DFT results

Task: estimate the DFT-r2SCAN result for Ce3Sn7 (Cmmm).
Answer: largest atomic moment 0.98 μB, magnetisation 0.00 T, size of the spin polarisation at Fermi level 0.00 % and lead of parallel spins over the best other order -9 meV per magnetic atom

Q: What does DFT-r2SCAN give for PuNi$_{2}$Ge$_{2}$ (plutonium nickel germanide) (P4/nmm, No. 129)?
A: The largest atomic moment is 4.84 μB, the magnetisation is 0.00 T, the size of the spin polarisation at Fermi level is 0.00 % and the lead of parallel spins over the best other order is -39 meV per magnetic atom.

Task: estimate the DFT-r2SCAN result for Ba$_{2}$UN$_{3}$ (barium uranium nitride) (Cmme, No. 67).
Answer: largest atomic moment 0.31 μB, magnetisation 0.00 T and lead of parallel spins over the best other order -1 meV per magnetic atom

In the lab, Np2C3 (I-43d) shows a saturation moment per atom of 0.32 μB (Pu2C3 type).
Q: What does DFT-r2SCAN give for neptunium sesquicarbide (Np$_{2}$C$_{3}$) (I$\bar{4}$3d, No. 220)?
A: The largest atomic moment is 3.00 μB, the magnetisation is 0.00 T, the size of the spin polarisation at Fermi level is 0.00 % and the lead of parallel spins over the best other order is -16 meV per magnetic atom.

Task: estimate the DFT-r2SCAN result for Sr6Fe(CN2)2N3 (P21212).
Answer: largest atomic moment 2.45 μB, magnetisation 0.00 T and lead of parallel spins over the best other order -49 meV per magnetic atom

Q: What does r²SCAN+rVV10 give for CrAsS3 (C2/m)?
A: The largest atomic moment is 2.71 μB, the magnetisation is 0.33 T and the lead of parallel spins over the best other order is 2 meV per magnetic atom.

Q: What does DFT-r2SCAN give for LiMnTiO$_{4}$ (lithium manganese titanium oxide) (C2/c, No. 15)?
A: The largest atomic moment is 3.20 μB, the magnetisation is 0.00 T and the lead of parallel spins over the best other order is -29 meV per magnetic atom.

As measured, Na3Fe(PO4)2 (C2/c) has a saturation moment per atom of 0.375 μB (powder, in a saturating field, 1.4 K, pulsed-field magnetisation to 50 T).
Q: What does r²SCAN+U give for Na3Fe(PO4)2 (C2/c)?
A: The largest atomic moment is 4.06 μB, the magnetisation is 0.00 T and the lead of parallel spins over the best other order is -6 meV per magnetic atom.

Q: What does DFT-r2SCAN give for intermetallic Y$_{6}$Ga$_{2}$Al (Pnma, No. 62) (remark: the magnetic order is undecided)?
A: The largest atomic moment is 0.21 μB, the magnetisation is 0.12 T, the size of the spin polarisation at Fermi level is 19 % and the lead of parallel spins over the best other order is 3 meV per magnetic atom.

Q: What does r²SCAN+U give for Ho$_{2}$NiMnO$_{6}$ double perovskite (remark: 4f moments left out)?
A: The largest atomic moment is 2.70 μB, the magnetisation is 0.54 T and the lead of parallel spins over the best other order is 11 meV per magnetic atom.

Q: What does DFT-r2SCAN give for intermetallic Fe$_{5}$Co (Cmmm, No. 65)?
A: The largest atomic moment is 2.89 μB, the magnetisation is 2.54 T, the size of the spin polarisation at Fermi level is 52 % and the lead of parallel spins over the best other order is 122 meV per magnetic atom.

Task: estimate the r²SCAN+U result for ZrVO$_{3}$ (zirconium vanadium oxide) (R3c, No. 161).
Answer: largest atomic moment 2.12 μB, magnetisation 0.00 T and lead of parallel spins over the best other order -51 meV per magnetic atom

Task: estimate the DFT-r2SCAN result for Rb$_{2}$CrO$_{3}$ (rubidium chromium oxide) (Cmce, No. 64).
Answer: largest atomic moment 1.37 μB, magnetisation 0.00 T and lead of parallel spins over the best other order -56 meV per magnetic atom

Task: estimate the DFT-r2SCAN result for La4IrO7 (C2/m) (remark: the magnetic order is undecided).
Answer: largest atomic moment 0.17 μB, magnetisation 0.02 T, size of the spin polarisation at Fermi level 26 % and lead of parallel spins over the best other order 0.0 meV per magnetic atom

Task: estimate the DFT-r2SCAN result for intermetallic Fe$_{5}$Ni$_{7}$ (P4/mmm, No. 123).
Answer: largest atomic moment 3.14 μB, magnetisation 1.70 T, size of the spin polarisation at Fermi level 49 % and lead of parallel spins over the best other order 45 meV per magnetic atom

Task: estimate the DFT-r2SCAN result for Fe2Ni9Sb (P4/mmm) (remark: the magnetic order is undecided).
Answer: largest atomic moment 3.23 μB, magnetisation 0.00 T, size of the spin polarisation at Fermi level 0.00 % and lead of parallel spins over the best other order -2 meV per magnetic atom